Calculations on NbSnSr2O6 in #123 with rSCAN yield a volume of 13 Å³ per atom. With DFT (PBEsol), we obtain for Ni5Gd in #191 (ε_[11-20] = +3%, uniaxial) a volume of 13 Å³ per atom. Experimentally, unstrained Ni5Gd (P6/mmm) has a volume of 13.76 Å³/atom (diffraction). With DFT (PBEsol), we obtain for NbGe2Sb in #160 a volume of 20 Å³ per atom. Calculations on Li2SrNb2O7 in I4/mmm with MACE-MPA-0 (machine-learned potential) yield a volume of 12 Å³ per atom. As measured, Li2SrNb2O7 (I4/mmm) has a volume of 11.76 Å³/atom (diffraction). Calculations on Sr2Pt5Cd5 in Amm2 with DFT (PBEsol) yield a volume of 21 Å³ per atom. With PET-OMAD-S (machine-learned potential), we obtain for BiSb in #160 a volume of 32 Å³ per atom. Calculations on NbN in Fm-3m with DFT-LDA yield a volume of 10 Å³ per atom. In experiments on NbN (Fm-3m), the volume is 10.57 Å³/atom (diffraction). With optB88-vdW, we obtain for GaScO3 in #161 a volume of 11 Å³ per atom. Calculations on Si5GeN8 in Cc (-0.8% uniaxial strain along [100]) with GFN1-xTB (tight binding) yield a volume of 12 Å³ per atom. Calculations on MnTe2 in #227 with DFT (PBE) yield a volume of 27 Å³ per atom. Experiment gives MnTe2 (Pa-3) a volume of 27.89 Å³/atom (diffraction). With DFT (PBEsol), we obtain for Y2Sc2InN5 in I4mm a volume of 13 Å³ per atom. Calculations on Janus SnSSe in #156 with DFT-LDA yield a volume of 23 Å³ per atom. With MACE-MPA-0 (machine-learned potential), we obtain for CoIrSi2 in #31 (remark: doubtful: it relaxed to a cell whose proportions differ from the given one's by over 8%) a volume of 13 Å³ per atom. With DFT (PBE), we obtain for ordered Ba0.5Sr0.5Hf0.5Ti0.5O3 in #25 a volume of 14 Å³ per atom. Calculations on Ni4RuSi10 in #166 with DFT (PBEsol) yield a volume of 13 Å³ per atom. With r2SCAN+D3(BJ), we obtain for ordered SnS0.75SeTe0.25 in #156 (ε_[0001] = -3%, uniaxial) a volume of 25 Å³ per atom.